Calculated properties

PBE0@PBE gives LuBiAl2O6 (space group Fm-3m) (at a pressure of 9 GPa) a calculated direct band gap of 4.924 eV. When LaAlO3 (R-3c) at ambient pressure is measured, the band gap is 5.6 eV (single crystal, optical measurement). r2SCAN+D3(BJ) gives cubic lanthanum aluminum oxide (at a pressure of 3 GPa) a calculated direct band gap of 4.142 eV. DFT-PBE gives Ga3AlO6 (space group R3) (+1% biaxial strain in the (0001) plane) a perpendicular strain ε⊥ along the (0001) normal of -0.648 %. Experimentally, PbTiO3 (P4mm) has a highest zone-centre phonon of 794 cm⁻¹ (tetragonal, single crystal, A1(LO3) mode, Raman). DFT-PBEsol gives tetragonal PbTiO3 (space group P4mm) (remark: without LO-TO splitting) a highest-frequency Γ mode without LO–TO splitting of 653 cm-1. DFT (LDA) predicts that a sheet of FeS (-1.5% uniaxial strain in its plane, at right angles to a shortest lattice vector) has a density of electronic states g(E) within roughly 0.2 eV on either side of the Fermi level of 0.487 states/eV per atom, an E_strain of 0.793 meV/atom and a 2D uniaxial stress σ (positive in tension) of -0.602 N/m. In the lab, GeTe (Fm-3m) shows a volume of 27.27 Å³/atom (diffraction). PET-MAD-S 1.6 (machine-learned potential) predicts that alpha-GeTe (space group R3m) has a mean atomic volume of 28 Å3/atom. DFT-PBE gives a 2D sheet of Mo2ReS3Se3 (in-plane εxx = εyy = -1%) (remark: doubtful) a workfunction of 4.0 eV. DFT-PBE predicts that TiC2 (titanium dicarbide) (space group P6/mmm) has a density of electronic states g(E) within roughly 0.2 eV on either side of the Fermi level of 0.344 states/eV per atom, a ⟨vF⟩ of 4.689 10⁵ m/s, a mean ρ0 × λ over crystal directions of 9.482 10⁻¹⁶ Ω m², a ρλ figure of merit for basal-plane transport of 8.312 10⁻¹⁶ Ω m² and a ρλ along the c-axis of 13.20 10⁻¹⁶ Ω m². DFT-PBE gives InGaAl2Sb4 (space group P-4m2) a mean atomic volume of 32 Å3/atom. DFT-PBEsol gives Ba2LaNbO6 (space group C2/m) a VRH shear modulus G of 42.91 GPa, an aggregate Young's modulus Y (VRH) of 116.0 GPa, a ν (Hill average) of 0.351, a polycrystalline longitudinal elastic wave velocity vl of 5.439 km s⁻¹ and a polycrystalline transverse sound velocity of 2.603 km s⁻¹. DFT-PBE predicts that PbMoO3Se (space group Amm2) (remark: doubtful: it includes the strain energy of another functional's geometry) has a heat of formation of -1.2 eV atom⁻¹. DFT-PBE predicts that Hf3ZrS3Se5 (space group P3m1) (under biaxial strain of +1.2% in the (0001) plane) has a calculated direct band gap of 1.143 eV. Experiment gives LaNbO4 (monoclinic fergusonite, C2/c) at ambient pressure a highest zone-centre phonon of 803.4 cm⁻¹ (powder, 300 K, Raman spectroscopy). DFT-PBE gives scheelite lanthanum niobate (at a pressure of 6 GPa) (remark: without LO-TO splitting) a highest-frequency Γ mode without LO–TO splitting of 795 cm-1. DFT-PBE gives Lu3C2I (space group P-3m1) a min. optical phonon freq. at Γ (imag. as negative) of 24.56 cm-1. DFT-PBEsol gives a sheet of InS (+6% biaxial strain in its plane) a CBM depth below vacuum of 5.2 eV. MACE-MPA-0 (machine-learned potential) gives NaMgAlO3 (space group C2/c) a mean atomic volume of 12 Å3/atom. As measured, unstrained TiAl2 (Cmmm) has a volume of 16.09 Å³/atom (diffraction). DFT-PBE gives TiAl2 (space group Cmmm) (under biaxial strain of +0.75% in the (001) plane) a mean atomic volume of 16 Å3/atom. DFT-PBE gives a 2D sheet of LaLuGeI2 (in-plane εxx = εyy = +1.2%) (remark: doubtful) a valence band maximum below the vacuum level of 4.6 eV. DFT-PBE gives BeHg2Mg2Te5 (space group R3m) a mean atomic volume of 33 Å3/atom. DFT-PBE gives Sn3SiO8 (space group C2/m) (keeping the Ge3SiO8 lattice) a min. optical phonon freq. at Γ (imag. as negative) of 116.1 cm-1, a ⟨ε∞⟩ of 3.868 and a directionally averaged long-wavelength refractive index of 1.967. When Si0.5Ge0.5 (alloy, amorphous) is measured, the optical gap is 1.43 eV (film, hydrogenated a-Si,Ge:H, about 50 at.% Ge, magnetron sputtered, Tauc plot). GW (G0W0 from PBEsol) predicts that SiGe (space group P3m1) (-1.5% uniaxial deformation along [1-100]) has a calculated Eg of 0.7 eV. MACE-MPA-0 (machine-learned potential) gives Sc2GaAlO6 (space group P-6m2) (remark: without LO-TO splitting) a highest-frequency Γ mode without LO–TO splitting of 709 cm-1. DFT-PBE gives Sc3Al2N5 (space group R-3m) a unit-cell parameter a of 3.080 Å, a lattice parameter c of 37.66 Å, a mass density of 4.168 g/cc, an average distance from each atom to its closest neighbor of 2.164 Å, a shortest Al–X distance (X in the first shell) of 2.106 Å and a largest Al–ligand distance in the first coordination shell of 2.127 Å. HSE06@PBE gives SnSi2Ge3 (space group Cm) (Cm order) a calculated Eg of 0.6 eV.